Computed values

HSE06 run on tetragonal Pt₄Ag₃Sn intermetallic in No. 139, (110) biaxial strain, ε = -2.4% finished: calculated E_gap = 0.00 eV
HSE06 run on rhombohedral chromium bismuth selenide CrBiSe₂ in No. 166 finished: calculated E_gap = 0.00 eV
PBEsol+DMFT run on Ni2Cu in P-3m1, +1.5% biaxial strain in the (0001) plane, other dimensions held finished: calculated E_gap = 0.00 eV
HSE06 run on rhombohedral gallium gold telluride GaAuTe₂ in No. 166 finished: calculated E_gap = 0.00 eV
HSE06 run on tetragonal Ta₅W₄Mo intermetallic in No. 123, under uniaxial strain of +3% in the [110] direction finished: calculated E_gap = 0.00 eV
LDA run on PbTe in I4/mmm finished: calculated E_gap = 0.00 eV [measured: PbTe (NaCl type, Fm-3m): band gap 0.29 eV (at L)]
HSE06 run on tetragonal Ti₂Ag₂CoCuAl₂ in No. 115, same cell size and shape as Ti₂Rh₂CoCuAl₂ finished: calculated E_gap = 0.00 eV
PBEsol run on cubic NbCo₂Sn intermetallic in No. 225 finished: calculated E_gap = 0.00 eV
HSE06 run on Pb3GeO8 in P2, -1.5% biaxial strain in the (001) plane finished: calculated E_gap = 0.63 eV
r²SCAN0 run on trigonal titanium palladium oxide TiPd₂O₆ in No. 162, same cell size and shape as ZrPd₂O₆ finished: calculated E_gap = 3.05 eV
LDA run on cubic lithium lutetium nickel silicide LiLuNiSi in No. 216 finished: calculated E_gap = 0.73 eV
r²SCANh run on orthorhombic gallium telluride Ga₂Te₅ in No. 36, under uniaxial strain of +1.6% in the [100] direction finished: calculated E_gap = 1.31 eV [measured: Ga2Te5 (I4/m): smallest direct gap 1.36 eV (film, optical absorption corrected for scattering)]
r²SCAN+SOC run on tetragonal TaRe₂Ga intermetallic in No. 123, same cell size and shape as TaMn₂Ga finished: calculated E_gap = 0.00 eV
AM05 run on Ta2SiGe in Pmc21 finished: calculated E_gap = 0.00 eV
HSEsol run on monoclinic silver copper indium sulfide AgCuIn₂S₄ in No. 5 finished: calculated E_gap = 1.18 eV
HSE06 run on monoclinic cobalt iron selenide CoFe₂Se₄ in No. 12 finished: calculated E_gap = 0.00 eV